According to DFT (LDA), RuSbBr6 (space group P-31m) has a calculated VBM–CBM gap of 0.00 eV.
At the DFT-PBEsol level, Nb2O5 (space group No. 139) shows an atomic volume of 18.7 Å^3/atom. In experiments on Nb2O5 (C2/c), the volume is 11.91 Å³/atom (diffraction).
According to rev-vdW-DF2, NbWS3Te (space group No. 156) has an atomic volume of 20.2 Å^3/atom.
According to DFT-PBE, InAl3As4 (space group R3m) (-0.8% biaxial strain in the (0001) plane) has an electron band mass of 0.07 mₑ.
According to DFT (LDA), Mg2AsBr (space group No. 160) has a bulk elastic modulus of 30 GPa.
At the DFT (LDA) level, a nanosheet of Sn2Ge2SeTe3 (remark: doubtful: the gap is so narrow that the bands may be inverted) shows a directionally averaged hole effective mass (harmonic mean) of 0.104 mₑ.
At the DFT-PBEsol level, La2PbSnO6 (space group P4/mmm) (remark: doubtful) shows a density of electronic states g(E) within roughly 0.2 eV on either side of the Fermi level of 0.611 states/eV per atom.
According to MACE-MPA-0 (machine-learned potential), MnFePtNi5 (space group No. 74) has a transverse acoustic velocity vT in polycrystalline form of 3.107 km/s and a Debye temperature (elastic) of 450.8 K.
At the DFT (r2SCAN) level, InGa4Sb5 (space group No. 8) shows an enthalpy of formation of -0.22 eV atom⁻¹.
According to DFT-PBEsol, KLaCrO4 (space group No. 63) (Amm2 configuration, 78% heteroatomic pairs) has a calculated VBM–CBM gap of 0.00 eV.
At the DFT-PBEsol level, TlAsO4 (space group I-4) (remark: without LO-TO splitting) shows a highest Γ-point phonon frequency of 789 cm-1.
According to rev-vdW-DF2, WMo3Te8 (space group Pmm2) (+1.6% biaxial strain in the (010) plane, other dimensions held) (remark: doubtful) has a strain energy Es of 5.941 meV/atom.
According to DFT-PBE, Co2Si5 (space group No. 123) has a magnetic moment per atom of 0.11 μB/atom.
At the DFT (LDA) level, Pb2CuMgO4 (space group No. 123) shows an atomic volume of 15.0 Å^3/atom.
According to DFT (LDA), Mg2SnSiAs4 (space group I-4) (-3% biaxial strain in the (110) plane) has an atomic volume of 24.1 Å^3/atom.
At the GFN1-xTB (tight binding) level, Ti4CN3 (space group No. 65) ([001] axis strained uniaxially by +1.2%) shows an atomic volume of 9.4 Å^3/atom.
According to DFT (LDA), LaPb2NbO6 (space group No. 25) (remark: doubtful: it includes the strain energy of another functional's geometry) has an enthalpy of formation of -2.47 eV atom⁻¹.
According to MACE-MPA-0 (machine-learned potential), AgCu4NiSn2 (space group No. 6) (+0.8% (010) biaxial strain) has a strain energy Es of 0.784 meV/atom and a direction-averaged in-plane stress σip (positive for tension) of 1.027 GPa.
According to DFT (r2SCAN), AgPbSn (space group No. 69) has an atomic volume of 25.0 Å^3/atom.
At the DFT-PBEsol level, SnSi3O8 (space group No. 143) shows an atomic volume of 17.6 Å^3/atom.
At the MACE-MPA-0 (machine-learned potential) level, InAlO3 (space group No. 12) (remark: without LO-TO splitting) shows a highest Γ-point phonon frequency of 741 cm-1.
According to DFT (r2SCAN), KLaHfNbO6 (space group No. 216) (at a pressure of 2.5 GPa) has a density of electronic states g(E) within roughly 0.2 eV on either side of the Fermi level of 0.249 states/eV per atom.
At the DFT-PBEsol level, Pb2LaIrO6 (space group No. 148) shows a density of electronic states g(E) within roughly 0.2 eV on either side of the Fermi level of 0.529 states/eV per atom, a spin polarization near EF of -23.94 % and a max. atomic spin moment ms of 0.588 Bohr magnetons.
At the DFT-PBEsol level, a sheet of CuTe2Cl shows a cell length a of 5.067 Å, a b-axis length of 7.960 Å, an avg. NN distance rNN of 2.404 Å, a geometric thickness (center to center of the outermost atoms) of 2.797 Å, a min. Te–1NN distance of 2.511 Å and a longest Te bond length in the first coordination shell of 2.834 Å.
At the DFT-PBE level, Sn5GeSi4 (space group No. 160) (remark: doubtful: it includes the strain energy of another functional's geometry) shows an enthalpy of formation of 0.22 eV atom⁻¹.
According to DFT (r2SCAN), Ge2Si5C5 (space group No. 8) (remark: doubtful) has an atomic volume of 13.8 Å^3/atom.
According to DFT-PBE, AlSb (space group Cmcm) (+1.5% uniaxial strain along [010]) has a lowest zone-centre optic mode frequency (negative when imaginary) of 66.18 cm-1.
According to DFT (r2SCAN), Co3Ni4Cu3 (space group No. 156) (-2% (0001) biaxial strain) has a magnetic moment per atom of 0.79 μB/atom.
At the CHGNet 0.3.0 (machine-learned potential) level, LaNiBN (space group No. 129) (+0.8% (110) biaxial strain) shows a strain energy Es of 1.019 meV/atom and a direction-averaged in-plane stress σip (positive for tension) of 1.454 GPa.
According to DFT-PBE, MnFeAl2 (space group No. 123) has a magnetic moment per atom of 0.63 μB/atom. Experimentally, MnFeAl2 (alloy, Pm-3m) has a saturation moment per atom of 0.4725 μB (5 K, vibrating sample magnetometry).
At the SevenNet-l3i5 (machine-learned potential) level, CdZnGa4O8 (space group No. 216) (-1.2% (110) biaxial strain) shows an atomic volume of 11.3 Å^3/atom.
According to PBE+D3(BJ)-ATM, VS (space group No. 63) has a density of electronic states g(E) within roughly 0.4 eV on either side of the Fermi level of 0.743 states/eV per atom.